Computed values

## ZrRuBi (#189), at 6 gigapascals
DFT (PBEsol) results
computed energy gap: 0.00 eV

## AlGe2TaO6 (#225), at 8 gigapascals
PBE0@PBE results
computed energy gap: 3.77 eV

## Pb2FeNbO6 (#123)
RPBE results
computed energy gap: 0.00 eV
measured: PbFe0.5Nb0.5O3 (perovskite, Cm): band gap 2.67 eV (ceramic)

## MgZnGe2O6 (#146), biaxially strained by -2% in the (0001) plane
HSE06@PBE results
computed energy gap: 5.20 eV

## BN, sheet, -1.5% biaxial strain in its plane
DFT-LDA results
computed energy gap: 4.63 eV

## Nb3WO8 (Cmmm)
optB86b-vdW results
computed energy gap: 0.00 eV

## MoSSe, sheet, +3% biaxial strain in its plane
HSE06@PBE results
computed energy gap: 1.41 eV

## stannous fluoride (SnF2) (#92), -0.8% [100] uniaxial strain
GLLB-SC results
computed energy gap: 5.33 eV

## In2SbAsSe3Te3, isolated sheet
HSE06@PBE results
computed energy gap: 0.87 eV

## LiInSe2 (Pna21)
HSE06@PBE results
computed energy gap: 2.55 eV
measured: band gap 2.85 eV

## GeSiO4 (#44), at 5 gigapascals
HSE06@PBE results
computed energy gap: 6.23 eV

## Na2SeO (#157), at the lattice parameters of Na2SO
HSE06@PBE results
computed energy gap: 1.67 eV

## Ga4PAs3 (#215), at the lattice parameters of In4PAs3
HSE06+D3(BJ) results
computed energy gap: 0.15 eV
measured: Ga4PAs3 (alloy, F-43m): band gap 1.72 eV (film, photoluminescence)

## GeSi3O8 (P3), -1.6% uniaxial strain along [0001]
DFT-LDA results
computed energy gap: 4.87 eV

## In3AlSb2As2 (#5), biaxially strained by +0.8% in the (100) plane
HSE06 hybrid DFT results
computed energy gap: 0.51 eV

## SrPbTiSnO6 (#25)
HSE06 hybrid DFT results
computed energy gap: 4.14 eV

## HZO (HfZrO4) (#119)
TPSS results
computed energy gap: 4.20 eV

## MgIn2HfO6 (#164), uniaxially strained by +2.25% along [11-20], zero transverse strain
optB88-vdW results
computed energy gap: 1.49 eV

## vanadium dioxide(R), -1% [001] uniaxial strain
DFT (PBEsol) results
computed energy gap: 0.00 eV
measured: unstrained VO2 (P21/c): band gap 0.7 eV (300 K)

## ZrTaV2N4 (R-3m)
DFT (PBEsol) results
computed energy gap: 0.00 eV

## K3NbO8 (#121)
r²SCAN+rVV10 results
computed energy gap: 3.28 eV

## NiAs-type manganese selenide, +0.5% [1-100] uniaxial strain
DFT (PBE) results
remark: doubtful: the gap is so narrow that the bands may be crossed or inverted
computed energy gap: 0.07 eV
measured: unstrained MnSe (NaCl type, Fm-3m): band gap 2.5 eV

## InGaS2 (#160)
HSE06@PBE results
computed energy gap: 1.65 eV

## In3AlN4 (#7)
HSE06@PBE results
computed energy gap: 1.41 eV